Calculated properties

crystal & symmetry & experiment & method & result \\
\hline
ScZrBe$_2$C$_2$ & P$\bar{6}$m2 & - & DFT (r2SCAN) & phonon-limited resistivity at 300 K 16.2 μΩ cm \\
BeZrN$_2$ & P3m1 & - & DFT (r2SCAN) & density 5.00 g/cm³; energy above competing phases 192 meV/atom; cohesive energy 6.14 eV/atom \\
antiperovskite Sc3InN & Pm-3m & volume 17.60 Å³/atom (diffraction) & DFT-PBEsol & volume 17.2 Å³/atom \\
Y$_2$C$_2$I & C2/c & - & DFT (r2SCAN) & net magnetic moment 0.00 μB/atom \\
aluminum tantalate (AlTaO$_4$) & C2/m & - & r2SCAN, of the electrons alone, at long wavelengths & refractive index 1.910; birefringence 0.087 \\
sodium magnesium fluoride (NaMgF$_3$) & P4/mbm & - & hybrid DFT (HSE06) & calculated band gap 8.82 eV \\
vacancy-ordered double perovskite Cs2HfBr6 & Fm-3m & - & r2SCAN+rVV10 & calculated band gap 3.60 eV \\
sodium orthovanadate (Na$_3$VO$_4$) & Pmn2$_1$ & - & DFT (r2SCAN) & net magnetic moment 0.00 μB/atom \\